First-principles data

Within r²SCAN+D3(BJ)+SOC, VSTe (P-6m2) is found to have a density of states within about 0.2 eV of the Fermi level of 0.364 states/eV per atom, a largest spin moment on one atom of 1.266 μB and a largest orbital moment on one atom, in size of 0.012 μB.
Within PET-OMat-S (machine-learned potential), Na4GaBr5 (I4/m) (remark: without LO-TO splitting) is found to have a top optical phonon of 148 cm⁻¹.
NaC2N2Br (C2/m) was studied in HSE06, where its mean electron mass equals 0.92 electron masses.
L12-ordered Fe3Pt ((111)-plane biaxial strain: -1.5%) was studied in MACE-MPA-0 (machine-learned potential) (remark: without LO-TO splitting), where its top optical phonon equals 225 cm⁻¹.
HfZr3Ge4Sb4 (I4mm) was studied in r²SCAN+SOC, where its volume equals 21.1 Å³ per atom.
Within rev-vdW-DF2, IrNiSi2 (Pmc21) is found to have a density of states within about 0.2 eV of the Fermi level of 0.345 states/eV per atom.
NiPtF6 (R-3) ((10-10)-plane biaxial strain: +0.75%) was studied in r²SCAN, where its largest spin moment on one atom equals 1.736 μB, its energy relative to the unstrained cell equals 0.407 meV/atom and its mean in-plane stress, positive in tension equals 0.736 GPa.
Within r²SCAN+rVV10, W3TeSe8 (R-3m) is found to have an energy of formation of -0.07 eV per atom.
Within r²SCAN, Hf2MnRh (P4/mmm) (remark: without LO-TO splitting) is found to have a top optical phonon of 246 cm⁻¹.
Within PBEsol, ordered InP0.75As0.25 (P-43m) (remark: without LO-TO splitting) is found to have a top optical phonon of 310 cm⁻¹.
WMoRu5Rh (Amm2) was studied in SevenNet-0 (machine-learned potential), where its shear modulus (Hill average) equals 63.72 GPa, its Young's modulus (Hill average) equals 178.7 GPa, its Poisson's ratio (Hill average) equals 0.402, its longitudinal speed of sound in a polycrystal equals 5.523 km/s, its transverse speed of sound in a polycrystal equals 2.232 km/s and its elastic Debye temperature equals 309.2 K.
La4Rh4PbSi3 (I4mm) was studied in HSE06, where its volume equals 22.9 Å³ per atom.
zircon-type LuVO4 (I41/amd) was studied in MACE-MPA-0 (machine-learned potential) (remark: without LO-TO splitting), where its top optical phonon equals 881 cm⁻¹. In the lab, LuVO4 (I41/amd) shows a highest zone-centre phonon of 901 cm⁻¹ (Raman).
Within PBEsol, LaZn3Si (Fmm2) is found to have a volume of 18.2 Å³ per atom.
Within r²SCAN, CsIS2O (Cm) is found to have a static permittivity of 7.9.
Within HSE06, MgZn2P2 (P-3m1) is found to have an elastic constant C13 of 34.79 GPa, an elastic constant C33 of 139.6 GPa, an elastic constant C44 of 30.50 GPa, a Poisson's ratio (Hill average) of 0.272, a longitudinal speed of sound in a polycrystal of 5.691 km/s and a transverse speed of sound in a polycrystal of 3.185 km/s.
Within LDA+SOC, Cu2Al2S3Te (C2) ((100)-plane biaxial strain: +2.25%) is found to have a calculated smallest direct gap of 1.038 eV.
BaMgPt2In (I-4m2) was studied in TM, where its density of states within about 0.2 eV of the Fermi level equals 0.478 states/eV per atom.
Within HSE06, Zr2FePd (P4/mmm) is found to have a density of states within about 0.4 eV of the Fermi level of 0.619 states/eV per atom, a spin polarisation near the Fermi level of -5.07 % and a largest spin moment on one atom of 2.867 μB.
Within TM, Ti4AsSbBi2 (P2/m) (remark: doubtful: it includes the strain energy of another functional's geometry) is found to have an energy of formation of -0.38 eV per atom.
KNaCu2Se2 (P-3m1) was studied in LDA, where its energy of formation equals -0.63 eV per atom.
Cs4MoWO4S4 (C2) was studied in LAK (remark: doubtful: it includes the strain energy of another functional's geometry), where its energy of mixing from Cs2MoO2S2 and Cs2WO2S2 in the C2/c structure equals 0.031 meV/atom.
Within LDA, ordered Na0.5Li1.5S (P-4m2) is found to have a volume of 16.6 Å³ per atom.
Within LAK, β-ZrSi (Cmcm) (remark: doubtful) is found to have a mean Fermi velocity of 5.061 10⁵ m/s.